{"compound": "SnGe₇", "space_group": "I4̄2m", "observed": "SnGe7 (alloy, Fd-3m): band gap 0.46 eV (film, 295 K, photoluminescence peak)", "method": "HSE06 hybrid DFT", "remark": "doubtful", "theoretical band gap [eV]": 0.33}